Computed values

Formula & Symmetry & System & Functional & Remark & Result & experiment \\
\hline
SnGeO4 & Pmn21 & neutral O vacancy (next to 3 Sn), 24-atom cell & GGA-PBE & - & mean outward relaxation of the nearest neighbours around the defect -0.015 Å; largest displacement magnitude among host-lattice atoms 0.143 Å & - \\
BaSrC$_4$N$_4$S$_4$ & C2, #5 & - & SCAN & doubtful: it includes the strain energy of another functional's geometry & alloy formation enthalpy from the C2/c parent compounds BaC$_2$N$_2$S$_2$ and SrC$_2$N$_2$S$_2$ 1.903 meV/atom & - \\
CuGaAsBr & R3m & (11-20) surface, 6.1 Å film & GGA-PBE & - & average nearest-neighbor distance 2.402 Å; extent of the slab's atomic coordinates along the surface normal 4.709 Å; minimum atomic pair distance r$_{min}$ 2.327 Å & - \\
WSeTe & - & sheet & LDA & doubtful & electron affinity (EA) 3.5 eV & - \\
Ge$_3$Sn$_3$P$_2$N$_6$ & P$\bar{6}$, #174 & - & GGA-PBE & doubtful: the cell and its end members may not have kept one structure & alloy formation enthalpy from the P$\bar{6}$ parent compounds Ge$_3$Sn$_3$N$_8$ and Ge$_3$Sn$_3$P$_8$ 124.2 meV/atom & - \\
BaSrBi$_6$ & P4/mmm, #123 & - & GGA-PBE & - & volume per atom 34 A^3/atom & - \\
Cs5AgSe2S & Cm & - & GGA-PBE & - & directionally averaged hole effective mass (harmonic mean) 2.303 m_0; alloy formation enthalpy from the P31m parent compounds Cs$_5$AgSe$_3$ and Cs$_5$AgS$_3$ -0.243 meV/atom & - \\
Co$_3$V$_2$Si$_4$ & P$\bar{3}$m1, #164 & neutral missing Co atom (next to 8 Si), 36-atom host supercell, chemical potentials taken from the elemental phases & GGA-PBEsol & - & defect formation enthalpy ΔH$_f$ 2.8 eV & - \\
bcc Nb & - & - & GGA-PBEsol & - & cell length a 3.271 Å; mass density 8.820 g/cm³; average nearest-neighbor distance 2.832 Å; minimum atomic pair distance r$_{min}$ 2.832 Å & a = 3.3 Å (body-centred cubic, 300 K, X-ray diffraction), density = 8.5 g/cm³ (bcc) \\
W$_2$CoNi & Pmmm, #47 & - & PW91 & - & DOS near E$_F$ (about ±0.4 eV) 0.745 states/eV per atom & - \\
L10 PdPt & P4/mmm & (101) surface, 11.2 Å film & r2SCAN+D3(BJ)-ATM & - & γ$_{surf}$ 1.9 J/m2 & - \\
MgLa2TiO6 & P21/c & - & GGA-PBE & - & calculated band gap 3.4 eV & - \\
FeCoPt2 & Pmmm & - & PET-OMat-S (machine-learned potential) & - & bulk elastic modulus 66 GPa & - \\
Rb$_2$AgInBrCl$_5$ & I4mm, #107 & - & PET-MAD-S 1.6 (machine-learned potential) & - & maximum zone-centre phonon frequency ω$_{max}$ of the modelled cell 285.7 cm^-1 & - \\
rutile-type ZrO$_2$ & - & La replacing Zr, 1 out of 8 & r²SCAN & - & ΔE$_{sub}$ 3.7 eV & - \\
Cd$_3$SeTe$_2$ & P6$_3$mc, #186 & - & GGA-PBE & - & cell length a 4.587 Å; length of lattice vector c 22.52 Å & - \\
Ru$_3$Ga & P6$_3$/mmc, #194 & - & LDA & - & DOS near E$_F$ (about ±0.2 eV) 1.422 states/eV per atom & - \\
Al$_3$P$_2$As & C222, #21 & Ti replacing Al (next to 1 As and 3 P), 1 out of 12 & GGA-PBEsol & - & calculated largest spacing between adjacent energy levels near the Fermi level 1.077 eV; calculated ε(lowest unoccupied) − ε(highest occupied) 0.000 eV & - \\
Si$_4$Ge$_3$C & P$\bar{4}$3m, #215 & - & rSCAN & - & DOS near E$_F$ (about ±0.4 eV) 0.059 states/eV per atom & - \\
zincblende AlAs(110) slab & - & film thickness 6.1 Å & r²SCAN & - & ionisation energy 5.6 eV & AlAs (F-43m): ionisation energy = 6 eV \\
fcc Ag & - & - & GGA-PBE & - & volume per atom 18 A^3/atom & volume = 16.87 Å³/atom (diffraction) \\
NaLiCu$_2$O$_4$ & P$\bar{1}$, #2 & - & GGA-PBE & - & polycrystalline shear wave velocity 2.872 km/s; elastic Debye temperature θ$_D$ 427.9 K & - \\
rock-salt BaS & Fm-3m & - & LDA & - & directionally averaged hole effective mass (harmonic mean) 0.519 m_0 & - \\
Bi2Te2Se & R-3m & sheet, 1 layer & PBE0@PBE & - & calculated band gap 2.0 eV & bulk Bi2Te2Se (kawazulite, rhombohedral tetradymite-type, R-3m): band gap = 0.3 eV (single crystal, 295 K, infrared reflectance with Kramers-Kronig analysis) \\
dhcp Au(0001) slab & - & film thickness 7.2 Å & GGA-PBE & - & γ$_{surf}$ 0.7 J/m2 & Au (Fm-3m): mean surface energy = 1.35 J/m² (solid-vapor) \\
WSSe & P$\bar{6}$m2, #187 & Bi replacing Se, 1 out of 8 & HSE & doubtful: the k-mesh, or the interpolation on it, may be too coarse & M$_{tot}$ per cell 0.000 μ_B; largest on-site spin moment 0.000 μ_B & - \\
Fe$_3$Sn(110) slab & Fm$\bar{3}$m, #225 & film thickness 8.4 Å & GGA-PBEsol & - & DOS near E$_F$ (about ±0.2 eV) 0.921 states/eV per atom; spin polarization around the Fermi energy -50.38 %; largest on-site spin moment 2.582 μ_B & - \\
Ge$_5$Si$_{11}$ & Pm, #6 & neutral missing Ge atom (site 2 of 5), Ge-rich limit, 32-atom supercell & MS2 & doubtful: it includes the strain energy of another functional's geometry & defect formation enthalpy ΔH$_f$ 3.3 eV & - \\
tetragonal WSi2 & I4/mmm & V substituting for W, 1 in 9 & PET-MAD-S 1.6 (machine-learned potential) & - & ΔE$_{sub}$ -0.4 eV & - \\
Sr$_2$ZrTiO$_6$ & I4/m, #87 & - & GGA-PBEsol & - & cell length a 5.605 Å; length of lattice vector c 8.071 Å & - \\
SnSi$_3$Ge$_4$ & P$\bar{4}$3m, #215 & Al replacing Sn, 1 out of 4 & GGA-PBEsol & - & cell length a 5.654 Å; mean dopant-site bond length (CN = 4) 2.436 Å; relative change in volume per atom -1.179 % & - \\
Zr$_2$Ti$_2$NbN$_5$(100) slab & C2/m, #12 & film thickness 13.6 Å & GGA-PBE & - & γ$_{surf}$ 2.5 J/m2 & - \\